Calculated properties

* HfSSe in P6₃mc, no. 186: rev-vdW-DF2 theoretical electronic band gap 0.64 eV
* TiWMn in I4mm, +2% biaxial strain in the (110) plane: mBEEF theoretical electronic band gap 0.00 eV
* SnSiO₃ in R3m, no. 160: M11 theoretical electronic band gap 8.31 eV
* Ta4AuHgC2 in P-6m2, on the lattice of Hf4AuHgC2: WC theoretical electronic band gap 0.00 eV
* Sn₃Ge₃S₂Te₄ in Pm, no. 6: MS-PBEl (remark: doubtful: the gap is so narrow that the bands may be crossed or inverted) theoretical electronic band gap 0.07 eV
* GaHgCl₄ in P1̄, no. 2: HSE06+D3 theoretical electronic band gap 3.95 eV
* Mg2HfGeO6 in R3: MN12-L theoretical electronic band gap 5.00 eV
* ordered Zr₀.₂₅Ti₀.₇₅Se₃ in Cm, no. 8, uniaxial strain ∥ [100]: +0.5%: r²SCAN+D3(BJ) theoretical electronic band gap 0.30 eV
* chloranil (C₆Cl₄O₂), +0.75% isotropic strain within the (001) plane: GAM theoretical electronic band gap 1.54 eV
* Bi₂NiU in P4/nmm, no. 129: r2SCAN (remark: not the ground state) theoretical electronic band gap 0.00 eV
* rubidium germanium trichloride in Pmn2₁, no. 31: WC theoretical electronic band gap 3.19 eV [expt.: RbGeCl3 (P21/m): optical gap 3.9 eV (powder, UV-visible absorption edge)]
* AlInCu₂S₂Se₂ in P1, no. 1, under 1.5 GPa: SCAN0 theoretical electronic band gap 2.71 eV
* CH₇Ga₃O in P1̄, no. 2, -2.4% isotropic strain within the (010) plane: r²SCAN0 theoretical electronic band gap 4.56 eV
* Al₄Ir₆Rh₃Ag₃ in Cm, no. 8, under 2 GPa: PBEsol theoretical electronic band gap 0.00 eV
* Zn₅Hg₃S₅Se₃ in P3m1, no. 156, +0.5% isotropic strain within the (0001) plane: PBEsol theoretical electronic band gap 0.00 eV
* Al₃Ga₂InAs₆ in P3m1, no. 156, uniaxial strain ∥ [112̄0]: +1.6%: optB86b-vdW theoretical electronic band gap 0.46 eV
* MgMoN2 in P63/mmc: HSE12 theoretical electronic band gap 1.49 eV
* CuIrLa in Imma, no. 74: HSE06 theoretical electronic band gap 0.00 eV
* CsCl-type rhodium aluminide, biaxially strained by +2% in the (110) plane, cell otherwise fixed: HSEsol theoretical electronic band gap 0.00 eV
* Heusler SnCo₂Mn, +0.5% isotropic strain within the (111) plane: HSEsol theoretical electronic band gap 0.00 eV
* WLuO₄ in Cmmm, no. 65, at the lattice parameters of ScWO₄: HSE06 theoretical electronic band gap 0.00 eV
* InGaAs2 in Pmm2: HSE06 theoretical electronic band gap 0.00 eV [expt.: Ga0.5In0.5As (alloy, F-43m): band gap 0.72 eV (polycrystal, 300 K, direct, n = 5e16 to 2.5e18 cm-3, photoconductivity)]
* AgMgRbTe₂ in Cmme, no. 67: LDA theoretical electronic band gap 2.02 eV
* CuIn2Bi in R3m: PBEsol+D3(BJ) theoretical electronic band gap 0.00 eV
* Ge₂As₂Te₅ in P3̄m1, no. 164, uniaxial strain ∥ [0001]: +0.5%: rev-vdW-DF2 theoretical electronic band gap 0.27 eV
* In₃P₂Sb in I4/mmm, no. 139, under 3 GPa: HISS theoretical electronic band gap 0.00 eV
* IrPt₇ in Fm3̄m, no. 225: HSE06 theoretical electronic band gap 0.00 eV
* ZnCoHfSc in P4mm, no. 99, AFM, alternating (001) planes: PBEsol theoretical electronic band gap 0.00 eV
* Cd2WVN4 in P-6m2, on the lattice of Cd2WMoN4: MS-B86bl theoretical electronic band gap 0.00 eV
* YSrF₅ in P4/mmm, no. 123, at the lattice parameters of SrLaF₅: PBEsol theoretical electronic band gap 5.88 eV
* LuSe5 in Cmcm, at 1.5 GPa: HSE06+D3(BJ) theoretical electronic band gap 0.00 eV
* ErSBr in Pmmn, no. 59: PBE0-1/3 theoretical electronic band gap 5.03 eV